We ran DFT (PBE) on the (100) surface of CoFe (Cmmm) (7.1 Å film) and found that its work function Φ is 3.99 eV.
We ran WC on a (010)-oriented surface of AgAu<sub>2</sub> (Immm, no. 71) (10.2 Å thick film) and found that its work function Φ is 4.85 eV.
When a two-dimensional structure of MoSTe (R3m, no. 160) (layer count 2) is calculated with r²SCAN+D3(BJ) (remark: doubtful), the work function Φ is 5.97 eV.
Experimentally, Cr (Im-3m) has a work function of 4.6 eV (average value). We ran r2SCAN meta-GGA on the (001) surface of Cr (Im-3m) (5.6 Å film) (remark: doubtful) and found that its work function Φ is 4.00 eV.
We ran DFT (PBE) on the point defect Bi<sub>Se</sub> (next to 1 Sn and 2 Ti) in a sheet of TiSnSe<sub>4</sub> (12.5% Bi doping) (remark: doubtful) and found that its work function Φ is 5.13 eV.
When a (001)-oriented surface of Fe<sub>2</sub>TeO<sub>6</sub> (P4<sub>2</sub>/mnm, no. 136) (17.9 Å thick film) is calculated with r2SCAN meta-GGA (remark: not the ground state), the work function Φ is 5.47 eV.
When a (010)-oriented surface of ordered PtGe<sub>0.5</sub>Si<sub>0.5</sub> (Pmc2<sub>1</sub>, no. 26) (6.0 Å thick film) is calculated with r2SCAN meta-GGA, the work function Φ is 4.78 eV.
When a (11-20)-oriented surface of ScAl<sub>2</sub>P<sub>3</sub> (P-6m2, no. 187) (5.4 Å thick film) is calculated with DFT (PBEsol), the work function Φ is 4.38 eV.
In experiments on NbC (Fm-3m), the work function is 4.02 eV (298 K). We ran DFT (PBE) on a (110)-oriented surface of NbC (F-43m, no. 216) (8.6 Å thick film) and found that its work function Φ is 3.94 eV.
We ran DFT-LDA on a two-dimensional structure of Zn<sub>2</sub>In<sub>2</sub>S<sub>5</sub> (P6<sub>3</sub>mc, no. 186) (1-layer) (remark: doubtful) and found that its work function Φ is 3.98 eV.
Experiment gives Ta0.8Zr0.2C (alloy) a work function of 4.01 eV (polycrystal, 1800 K, effective work function for A = 120 A/cm2/K2, vacuum hot-pressed, thermionic emission). We ran DFT (PBEsol) on a (100)-oriented surface of ZrTa<sub>4</sub>C<sub>5</sub> (C2/m, no. 12) (18.3 Å thick film) and found that its work function Φ is 4.47 eV.
Measurements on NiAl (Pm-3m) find a work function of 4.8 eV (single crystal, (110) face). We ran DFT-LDA on a (11-20)-oriented surface of NiAl (R-3m, no. 166) (4.1 Å thick film) and found that its work function Φ is 4.41 eV.
When the (110) surface of Sn3Si (I-42d) (5.6 Å film) is calculated with DFT (PBEsol), the work function Φ is 4.19 eV.
When a two-dimensional structure of TiSnS<sub>4</sub> (P2/m, no. 10) (1-layer) is calculated with rVV10 (remark: doubtful), the work function Φ is 6.43 eV.
When a two-dimensional structure of ZrSeTe (P3m1, no. 156) (1-layer) is calculated with DFT-LDA, the work function Φ is 5.14 eV.
We ran rev-vdW-DF2 on a (001)-oriented slab of ThSb (thickness ≈ 13 Å, Sn substituted for the outermost Sb) and found that its work function Φ is 4.11 eV.
We ran DFT (PBE) on a (110)-oriented surface of rock-salt YN (5.2 Å thick film) and found that its work function Φ is 2.80 eV.
When a two-dimensional structure of AlTaTe<sub>4</sub> is calculated with DFT (PBEsol), the work function Φ is 4.88 eV.
When a (11-20)-oriented slab of WP (thickness: approx. 10 Å) is calculated with WC, the work function Φ is 4.78 eV.
When Be (P63/mmc) is measured, the work function is 5 eV (photoelectric effect). When a (11-20)-oriented surface of Be (P6<sub>3</sub>/mmc, no. 194) (3.4 Å thick film) is calculated with DFT (PBE), the work function Φ is 4.50 eV.
When the (001) surface of AlGaP2 (Pmmn) (7.2 Å film) is calculated with RPBE, the work function Φ is 4.95 eV.
We ran DFT (PBEsol) on a (110)-oriented surface of TiPdZn<sub>2</sub> (P4/mmm, no. 123) (6.4 Å thick film) and found that its work function Φ is 4.51 eV.
When a (100)-oriented surface of ZrNiSi<sub>2</sub> (Pmn2<sub>1</sub>, no. 31) (3.8 Å thick film) is calculated with DFT (PBE) (remark: doubtful), the work function Φ is 4.14 eV.
When Ag (phase not stated) is measured, the work function is 4.64 eV (one particular crystal face). When the (0001) surface of 4H-Ag (P63/mmc) (16.7 Å film) is calculated with RPBE, the work function Φ is 4.17 eV.